r2SCAN run on LaRh3Sb2 (space group Pnma) finished: bulk modulus = 128 GPa
r2SCAN run on TaFeB (space group P-62m) finished: density ρ = 12.51 g/cm³, energy relative to competing phases = 29 meV atom⁻¹, cohesive energy = 6.81 eV/atom, electronic density of states at the Fermi level N(EF) = 0.39 per eV per atom
r2SCAN run on (1 1 0) RaS3V surface (space group Cmc2_1) finished: valence band maximum below the vacuum level = 3.76 eV
r2SCAN run on BiO2Ti2 (space group I4/mmm) finished: magnetic moment per atom = 0.00 Bohr magnetons per atom
r2SCAN run on CrInO6Te (space group P-31c) finished: bulk modulus = 176 GPa
HSEsol run on Se4Sn3Sr (space group R3m) finished: heat of formation = -0.89 eV/atom
r2SCAN+rVV10, with independent particles run on Se8SnTi4 (space group R-3m) finished: 365 nm k value of the film = 1.51, n_film(365 nm) = 2.99
r2SCAN run on NiS3Y4 (space group Pm-3m) finished: bulk modulus = 91 GPa
r2SCAN+rVV10 run on Cl5In2Sc (space group Pnma) finished: volume = 27.3 Å^3/atom
strained cells' levels (r2SCAN, without spin-orbit coupling) run on As2CuGa3Se2 (space group P-4m2) finished: conduction-band deformation potential = 6.9 eV
an independent-particle absorption spectrum with spin-orbit coupling (r2SCAN, with HSE06's shift) run on TeSe2 (space group C2), gap: HSE06, wavelength: 589, thickness: 500 finished: theoretical optical absorption edge minus bandgap (with SOC) = 0.14 eV, refractive index at 589 nm including spin-orbit coupling = 5.89, birefringence at 589 nm with SOC = 0.540
r2SCAN run on CuAl2-type NiZr2 finished: magnetic moment per atom = 0.00 Bohr magnetons per atom
HSE06 run on Sc2OSe2 (space group Pnma) finished: magnetic moment per atom = 0.00 Bohr magnetons per atom
r2SCAN+rVV10 run on AgGaPo3Zn (space group Cm) finished: magnetic moment per atom = 0.00 Bohr magnetons per atom
r2SCAN run on (1 1 2) Mn6PtRh surface (space group P4/mmm) finished: surface energy = 1.67 J/m²
r2SCAN, Reuss's bound at 300 K run on Nb3Te4 (space group P6_3/m) finished: r2SCAN-calculated K_Reuss at 300 K = 56.8 GPa; vs observed: bulk modulus = 70 GPa (synchrotron powder X-ray diffraction in a diamond anvil cell)
r2SCAN run on Ir2Si3 (space group P6_3/mmc) finished: bulk modulus = 210 GPa
r2SCAN+rVV10 run on Li2S2Zn (space group P3m1) finished: magnetic moment per atom = 0.00 Bohr magnetons per atom
r2SCAN run on LaRuSi (space group P4/nmm) finished: intrinsic (phonon-limited) resistivity along the easy transport direction at 300 K = 44.02 μΩ-cm
r2SCAN run on Bi2La3Te (space group C2/m) finished: modulus of elasticity in shear = 30 GPa, Young's modulus = 75 GPa
r2SCAN+DMFT at 600 K with no U on the anions, paramagnetic, from the conductivity under 0.5 eV run on PtTi3N2 (space group P63/mmc) finished: DMFT plasma frequency from the optical conductivity below 0.5 eV = 4.56 eV
HSE06 run on F3ISn2 (space group C222_1) finished: HSE06 Fermi surface complexity factor for electrons = 1.3, HSE06 conduction-band effective mass in the light-mass direction = 0.36 mₑ, me* (HSE06, heaviest direction) = 1.79 mₑ, smallest HSE06 direct gap between the first and second conduction bands near the band edge = 0.08 eV, assured electron complexity factor (HSE06) = 1.3, assured electron density-of-states effective mass (HSE06) = 0.61 mₑ
r2SCAN run on Cd2IP (space group I-42d) finished: magnetic moment per atom = 0.00 Bohr magnetons per atom
HSE06 with spin-orbit coupling where it matters, at 300 K run on Ge2As2Se5 (space group P-3m1) finished: electron density-of-states effective mass (HSE06) = 0.50 mₑ
r2SCAN run on YFe10Si2 (space group C2/m) finished: modulus of elasticity in shear = 65 GPa, Young's modulus = 168 GPa
r2SCAN run on Ba3Ir (space group P6_3/mcm) finished: bulk modulus = 9 GPa
r2SCAN run on CrMgO4 (space group Cmcm) finished: heat of formation = -2.28 eV/atom; vs observed: CrMgO4 (phase not stated): formation enthalpy = -321.1 kcal/mol (298 K)
r2SCAN run on (1 0 0) δ1-LiO4PZn surface finished: valence band maximum below the vacuum level = 6.78 eV
r2SCAN run on FeSi4P4 (space group P1) finished: heat of formation = -0.26 eV/atom
PBEsol run on (10-13) AgCd7 surface (space group P-6m2) finished: surface energy = 0.62 J/m²
G₀W₀@r2SCAN, before the exciton run on Al4CdSSb4 (space group Cm) finished: theoretical fundamental gap from G0W0 without electron–hole interaction = 2.06 eV
r2SCAN run on Y5Ge4 (space group Cmce) finished: modulus of elasticity in shear = 29 GPa, Young's modulus = 76 GPa